Calculations on zinc-blende BP (ε_[111] = -1.2%, uniaxial) with GW (G₀W₀@PBEsol) yield a theoretical Eg^dir of 4.167 eV. Measurements on BP (F-43m) find a smallest direct gap of 4.25 eV (film, photo- and electroreflectance).
Calculations on tetragonal BaO2 (space group I4/mmm) (at 10 GPa) with DFT-LDA yield a mh* (harmonic average over directions) of 2.791 m0.
Calculations on CaCu2Sb2 (space group P-3m1, trigonal) with PET-OMat-S (machine-learned potential) yield a heat of formation of -0.29 eV per atom.
Calculations on YHg (space group Pm-3m, cubic) (keeping the YZn lattice) with revPBE yield a near-Fermi-level density of states (DOS, window half-width ≈ 0.2 eV) of 1.088 states/eV per atom and an average vF of 3.402 10⁵ m/s.